Computed values

According to MACE-MPA-0 (machine-learned potential), La2Ru2GeSi (P4mm, #99) has a bulk modulus B0 of 52 GPa.

According to BEEF-vdW, the (100) surface of FeCo2Pt (I-4m2) (3.6 Å film) has a net magnetic moment μ of 1.8 μ_B/atom.

At the PBEsol level, a (010)-oriented surface of Hf4CN (Cmmm, #65) (15.1 Å thick film) shows a density of states N(E) averaged over approximately EF ± 0.2 eV of 0.624 states/eV per atom.

As measured, Cd0.5Zn0.5S0.5Se0.5 (wurtzite, P63mc) has a band gap of 2.45 eV (film, 300 K, optical transmission). According to MS1, Zn_i^{0} in CdZnSSe (Pm, #6) (32-atom supercell) (remark: doubtful) has a calculated widest gap in the density of states around EF of 0.258 eV.

According to r2SCAN, Vac_Rh^{0} in intermetallic RhCo5Pt2 (I4/mmm, #139) (32-atom simulation cell, with respect to the elemental phases) has a defect formation energy of 1.7 eV.

According to HISS+SOC, a (100)-oriented surface of intermetallic YCoSn (Pnma, #62) (7.2 Å thick film) (remark: doubtful: this k-mesh is coarse for a metal) has a WF of 4.3 eV.

According to r2SCAN+SOC, Vac_Mo^{0} (next to 4 Nb and 4 Ta) in intermetallic TaNb3Mo4 (Pmmm, #47) (32-atom supercell) has a density of states N(E) averaged over approximately EF ± 0.4 eV of 0.765 states/eV per atom.

According to r2SCAN, intermetallic TaVFe (P4/nbm, #125) has a cell volume per atom of 14 Å^3/atom.

According to PBEsol, MgZn5STe3Se2 (Pm, #6) has a heat of formation of -0.6 eV/atom.

According to PBEsol, a neutral Cu-on-Pt antisite in RuPt2CuAl2 (P-4m2) (24-atom cell) has a density of states N(E) averaged over approximately EF ± 0.4 eV of 0.677 states/eV per atom.

At the PBEsol+D3 level, a sheet of CdCl2-type cadmium bromide (1 layer thick) shows an electron affinity χ of 4.0 eV.

At the PBEsol level, As_Si in Mn2IrSi (manganese iridium silicide) (F-43m, #216) (1 in every 8 substituted) shows an a-axis lattice constant of 5.777 angstrom, a mean dopant–neighbour distance over the 8 closest atoms of 2.516 angstrom and a relative change in volume per atom of 0.769 %.

At the PBEsol level, a (001) film of NiCuTe (nickel copper telluride) (slab thickness of about 12 Å, indexed in the ordered cell, Cu atoms nearest the surface replaced with Fe) shows a mean distance to the closest neighbouring atom of 2.519 angstrom, a thickness d from the bottommost to the topmost atom of 9.386 angstrom and a substituent–host NN distance in the slab of 2.444 angstrom.

At the rVV10 level, a neutral Cu interstitial in TiPt4Se8Te2 (P3m1) (45-atom cell, from the pure elements) shows a defect formation energy of 0.5 eV.

At the HSE06 level, Au3Sn2Ge2 (gold tin germanide) (C2/m, #12) (remark: doubtful: it includes the strain energy of another functional's geometry) shows a heat of formation of 0.1 eV/atom.

At the LDA level, Vac_Al^{0} (14-fold site) in intermetallic Rh2CoAl3 (P4/mmm, #123) (24-atom simulation cell, with respect to the elemental phases) shows a defect formation energy of 3.2 eV.

According to r2SCAN, Ti_Sc in ScAgSe2 (scandium silver selenide) (P-3m1, #164) (1 in every 9 substituted) has an a-axis lattice constant of 3.885 angstrom, a lattice parameter c of 6.624 angstrom, a mean dopant–neighbour distance over the 6 closest atoms of 2.669 angstrom and a relative change in volume per atom of -0.758 %.

According to HSE06, Si_Ga (site 3 of 3) in In2Ga3Al2N7 (indium gallium aluminum nitride) (Cm, #8) (16.7% Si-doped) has a calculated widest gap in the density of states around EF of 2.064 eV and a calculated E_LUMO − E_HOMO of 0.000 eV.

At the HSE06 level, Vac_Zn^{0} (11-fold site) in intermetallic Ir2AuZn4 (Cmmm, #65) (28-atom simulation cell, with respect to the elemental phases) (remark: doubtful: it includes the strain energy of another functional's geometry) shows a defect formation energy of 2.5 eV.

At the LDA level, a neutral In vacancy in Ni5InTe (P4/mmm) (28-atom cell) shows a density of states N(E) averaged over approximately EF ± 0.4 eV of 0.822 states/eV per atom.

According to r2SCAN, Vac_Mg^{0} (site 2 of 2) in Mg3Hf2TiN6 (magnesium hafnium titanium nitride) (C2/m, #12) (36-atom simulation cell, with respect to the elemental phases) has a defect formation energy of 6.1 eV.

At the HSE06 level, Co_Ni in NiCu2O4 (nickel copper oxide) (Fddd, #70) (1 in every 4 substituted) shows a density of states N(E) averaged over approximately EF ± 0.4 eV of 0.164 states/eV per atom, a degree of spin polarisation around EF of -98.61 %, a net spin magnetization integrated over the cell of 9 μ_B and a maximum local spin moment of 2.995 μ_B.

According to HSE06, CaAlAsO (P63mc, #186) has an a-axis lattice constant of 3.897 angstrom, a cell length b of 6.750 angstrom, a lattice parameter c of 11.33 angstrom, a density ρ of 3.519 g cm⁻³, a mean distance to the closest neighbouring atom of 2.076 angstrom and an average distance between each Al atom and its closest neighbour of 1.749 angstrom.

At the r2SCAN+D3(BJ) level, TiGeO4 (C2/m, #12) shows a cell volume per atom of 11 Å^3/atom.

According to LDA, a (10-10)-oriented surface of intermetallic Mg5Cu (P-62m, #189) (13.8 Å thick film) (remark: doubtful) has a density of states N(E) averaged over approximately EF ± 0.2 eV of 0.404 states/eV per atom.

According to MS1, N_B (3-fold site) in MgCrFe2B4 (magnesium chromium iron boride) (Pmmm, #47) (1 in every 16 substituted) (remark: doubtful: it includes the strain energy of another functional's geometry) has a substitution energy E_sub of 3.7 eV.

At the LDA+U level, a neutral Rb vacancy in RbK4CuO2Se (P4/mmm) (36-atom cell) shows a net spin magnetization integrated over the cell of 1 μ_B and a maximum local spin moment of 0.096 μ_B.

According to PBEsol, Sr2Cu2SiGe3 (Pm) has a cell volume per atom of 20 Å^3/atom.

At the HSE06 level, a neutral In vacancy (6-fold site) in Pd3In2S2 (R-3m) (28-atom cell, from the pure elements) (remark: doubtful: it includes the strain energy of another functional's geometry) shows a defect formation energy of 1.5 eV.

At the r2SCAN level, Ni_Pd in intermetallic Ba8Pd3Cu (R-3m, #166) (1 in every 6 substituted) shows an a-axis lattice constant of 9.238 angstrom, a lattice parameter c of 22.72 angstrom, a mean dopant–neighbour distance over the 6 closest atoms of 3.112 angstrom and a relative change in volume per atom of -0.834 %.

At the HSEsol level, ZrTiSi4 (zirconium titanium silicide) (P-1, #2) shows a density of states N(E) averaged over approximately EF ± 0.4 eV of 0.206 states/eV per atom.

According to LDA, a (100)-oriented surface of tetragonal barium peroxide (20.8 Å thick film) has an ionization potential of 3.7 eV.